DFT results

When In2GaAlN4 (space group Pm) (+2% uniaxial strain along [001]) is calculated with HSE06@PBE, the theoretical smallest direct gap is 1.665 eV.
We ran hybrid DFT (HSE06) on cubic barium difluoride and found that its theoretical smallest direct gap is 8.629 eV. Measurements on it find a smallest direct gap of 11.0 eV (far-UV reflectance).
We ran DFT (PBE) on Y₂TaAsO₈ (space group Cm, #8) (under biaxial strain of -2% in the (100) plane) and found that its theoretical smallest direct gap is 3.246 eV.
When Ge₂As₂Te₅ (space group P3̄m1, #164) (under biaxial strain of +4.5% in the (0001) plane) is calculated with HSE06@PBE (remark: doubtful: the step to a band edge, which was taken from another method's bands, may not hold here), the theoretical smallest direct gap is 0.520 eV.